DFT results

Q: What does r²SCAN give for CaZnOS (P6_3mc, hexagonal)?
A: The volume per atom is 17.2 Å3/atom.

Task: estimate the r2SCAN+U result for AgCrO4 (P-1, triclinic).
Answer: volume per atom 14.1 Å3/atom

Task: estimate the r²SCAN result for LiCaAlN2 (P2_1/c, monoclinic).
Answer: volume per atom 11.4 Å3/atom

Q: What does r2SCAN+rVV10 give for MgBeSi2P4 (I-4, tetragonal)?
A: The volume per atom is 18.7 Å3/atom.

Q: What does r²SCAN give for hexagonal BaCoO3?
A: The volume per atom is 13.0 Å3/atom.
Measurements on BaCoO3 (P-6m2) find a volume of 13.11 Å³/atom (diffraction).

Task: estimate the r2SCANh result for Ag2O3 (Fdd2, orthorhombic).
Answer: volume per atom 12.4 Å3/atom
Experiment gives Ag2O3 (Fdd2) a volume of 12.36 Å³/atom (diffraction).

Task: estimate the r²SCAN result for Li2AgGa2 (R-3m, rhombohedral).
Answer: volume per atom 15.2 Å3/atom

Task: estimate the r²SCAN result for Be2SnGeP4 (I-4, tetragonal).
Answer: volume per atom 18.7 Å3/atom